We ran r2SCAN on O8SSeTe2 (Cm) and found that its electron effective mass is 0.58 electron masses.
When AgAl5Pd4 (P4/mmm) is calculated with PBEsol, the formation energy is -0.74 eV per atom.
We ran evGW0@r2SCAN on HfSSe (P3m1) (at 2 GPa) and found that its theoretical band gap is 1.14 eV.
We ran HSE06 on Ga2N4ScY (C2/m) (on the lattice of YScIn2N4) and found that its theoretical smallest direct gap is 2.437 eV.
We ran r2SCAN on Sc6SiGeC2 (Fm-3m) (-0.8% biaxial strain in the (001) plane) and found that its lowest optical phonon at the zone centre (negative if imaginary) is 79.19 cm⁻¹.
We ran PET-OMat-S (machine-learned potential) on C3Ge2Mo (P3m1) and found that its volume is 12.5 Å³ per atom.
When PbCdSnS3 (P3m1) is calculated with SevenNet-0 (machine-learned potential) (remark: without LO-TO splitting), the highest zone-center phonon is 246 cm⁻¹.
When GaInNa2Te4 (I-42m) is calculated with PBEsol, the volume is 35.5 Å³ per atom.
When K2MgGeSe4 (I-42m) (+3.6% biaxial strain in the (110) plane) is calculated with PBEsol, the static dielectric constant is 9.4.
When Al2CS (I-42d) is calculated with MACE-MPA-0 (machine-learned potential), the elastic constant C44 is 80.96 GPa, the Poisson's ratio (Hill average) is 0.289, the longitudinal speed of sound in a polycrystal is 8.431 km/s, the transverse speed of sound in a polycrystal is 4.593 km/s and the elastic Debye temperature is 617.4 K.
When GaInO2 (R-3m) is calculated with N12, the density of states within about 0.4 eV of the Fermi level is 0.049 states/eV per atom.
When TaRhNi4 (F-43m) (+1.5% biaxial strain in the (001) plane) is calculated with r2SCAN, the theoretical band gap is 0.00 eV.
We ran HSE06 on Li3WO3F3 (R3) and found that its formation energy is -2.64 eV per atom.
We ran PBEsol on CsHS (I4mm) and found that its theoretical smallest direct gap is 2.841 eV.
We ran HLE17 on CaO6PbW (P312) and found that its electron effective mass is 0.68 electron masses.
When hexagonal Si2W (+1% biaxial strain in the (10-10) plane) is calculated with PET-MAD-S 1.6+D3(BJ) (machine-learned potential), the energy relative to the unstrained cell is 3.987 meV/atom and the mean in-plane stress, positive in tension is 4.820 GPa.
When SrPdSb (P63/mmc) is calculated with optB88-vdW, the lowest optical phonon at the zone centre (negative if imaginary) is 47.51 cm⁻¹.
We ran LAK on In2TeSe (Cm) and found that its theoretical band gap is 1.05 eV.
When O4SeSr (I41/a) is calculated with PBEsol, the volume is 13.8 Å³ per atom. Experiment gives O4SeSr (P21/c) a volume of 14.52 Å³/atom (diffraction).
We ran r2SCAN-L on FeS (P4/nmm) (-2% uniaxial strain along [100]) and found that its density of states within about 0.2 eV of the Fermi level is 0.493 states/eV per atom and its mean Fermi velocity is 3.269 10⁵ m/s.
We ran rev-vdW-DF2 on HfMo5 (P4/mmm) and found that its volume is 16.4 Å³ per atom.
We ran PBEsol on CdAg2VS4 (I-4) and found that its volume is 21.9 Å³ per atom.
When AsAu2 (Fm-3m) is calculated with LDA, the density of states within about 0.2 eV of the Fermi level is 0.281 states/eV per atom and the mean Fermi velocity is 8.491 10⁵ m/s.
We ran PBEsol on Al3NbRh2 (P4/mmm) (+2% biaxial strain in the (001) plane, other dimensions held) and found that its lowest optical phonon at the zone centre (negative if imaginary) is 106.8 cm⁻¹.
We ran r2SCAN on Ge3Se8Sn (C2) and found that its formation energy is -0.33 eV per atom.
We ran HSE06 on Ge3Si2Sn (P3m1) (-1.5% biaxial strain in the (0001) plane, other dimensions held) (remark: doubtful) and found that its theoretical band gap is 0.30 eV.
When NbS2 (R-3m) (-1% biaxial strain in the (0001) plane) is calculated with HSE06+D3(BJ), the lowest optical phonon at the zone centre (negative if imaginary) is 242.5 cm⁻¹.
We ran HSEsol on AgBaMg (P4/nmm) (remark: doubtful: the average over energy may be far from the value at the Fermi level itself, and can even change the other way) and found that its density of states within about 0.2 eV of the Fermi level is 0.762 states/eV per atom.
When GeIr4Si (P4/mmm) (on the lattice of Ni4GeSi) is calculated with MS-PBEl, the theoretical band gap is 0.00 eV.
We ran r2SCAN on Ir2Ti2Y (Fmmm) and found that its lattice constant a is 5.981 Å, its lattice constant b is 5.985 Å, its lattice constant c is 10.72 Å, its density is 9.850 g/cm³, its mean distance to the nearest neighbour is 2.679 Å and its mean distance from Ti to its 4 nearest neighbours is 2.536 Å.
We ran PET-OMAD-S+D3(BJ) (machine-learned potential) on Ga2CS (P-4m2) and found that its bulk modulus is 113 GPa.
We ran r2SCAN on AlGa2P2Sb (Cm) (-1% biaxial strain in the (100) plane) and found that its lowest optical phonon at the zone centre (negative if imaginary) is 78.18 cm⁻¹.